Simulation summary

BaPdP in P213 was studied in HSE06 hybrid DFT, where its DOS within ~0.4 eV of EF equals 0.337 states/eV per atom.
Within OFR2, the V_Mn[0] defect (site 2 of 2) in C14 NbMn2 (periodic cell with 36 atoms) is found to have a DOS within ~0.4 eV of EF of 1.371 states/eV per atom.
The Cd_Pt defect in 1T-platinum diselenide (1 of 9 replaced) was studied in r2SCAN+rVV10, where its DOS within ~0.4 eV of EF equals 0.246 states/eV per atom.
V4W4Sn in Imm2 was studied in MS0, where its DOS within ~0.4 eV of EF equals 0.885 states/eV per atom.
Within optB86b-vdW, Sc3FeAg2 in Cmmm is found to have a DOS within ~0.4 eV of EF of 0.804 states/eV per atom.
Within DFT-LDA, the Ta_Rh defect in L12 NbRh3 (with 16.7% tantalum) is found to have a DOS within ~0.4 eV of EF of 0.638 states/eV per atom.
Within GFN1-xTB (tight binding), Nb5Se4 in I4/m is found to have a DOS within ~0.4 eV of EF of 1.439 states/eV per atom.
Within HSE06 hybrid DFT, Bi substituting for Sb (site 2 of 2) in In4Sb3Se in I-42m (1 in 12) is found to have a DOS within ~0.4 eV of EF of 0.258 states/eV per atom.
LaSnBi2 in P4/mmm was studied in optB88-vdW, where its DOS within ~0.4 eV of EF equals 0.653 states/eV per atom.
Within HSE06 hybrid DFT, the Ag_Au defect in AuAl in Pnma (with 12.5% silver) (remark: doubtful: the cells may differ in a second way, such as a distortion that only some of them made, so their differences needn't come from the stated change) is found to have a DOS within ~0.4 eV of EF of 0.191 states/eV per atom.
Within DFT-LDA, a neutral Ni-on-Cu antisite in Co3Ni3Cu in P63/m (28-atom cell) is found to have a DOS within ~0.4 eV of EF of 1.228 states/eV per atom, a spin polarization near the Fermi level of -64.14 %, a total magnetic moment per cell of 26.81 Bohr magnetons and a largest local spin magnetic moment μ_spin of 1.584 Bohr magnetons.
LuFe4Al8 in I4/mmm was studied in optB88-vdW, where its DOS within ~0.4 eV of EF equals 0.572 states/eV per atom, its spin polarization near the Fermi level equals -22.41 % and its largest local spin magnetic moment μ_spin equals 1.345 Bohr magnetons. Experimentally, it has an ordered moment of 1.3 μB (for Fe).
The Fe_Ru defect in Ta2RuPt in I4/mmm (1 of 8 replaced) was studied in r2SCAN meta-GGA, where its DOS within ~0.4 eV of EF equals 0.702 states/eV per atom.
Sr2Pd3P3 in Immm was studied in r2SCAN meta-GGA, where its DOS within ~0.4 eV of EF equals 0.337 states/eV per atom.
The Sb_In[0] defect in Ca3InNSb2 in Immm (periodic cell with 35 atoms) was studied in HISS, where its DOS within ~0.4 eV of EF equals 0.044 states/eV per atom.
Fe5Al in P4/mmm was studied in r2SCAN meta-GGA (remark: doubtful: it relaxed to a cell whose proportions differ from the given one's by over 8%), where its DOS within ~0.4 eV of EF equals 0.595 states/eV per atom, its spin polarization near the Fermi level equals -48.12 % and its largest local spin magnetic moment μ_spin equals 2.855 Bohr magnetons.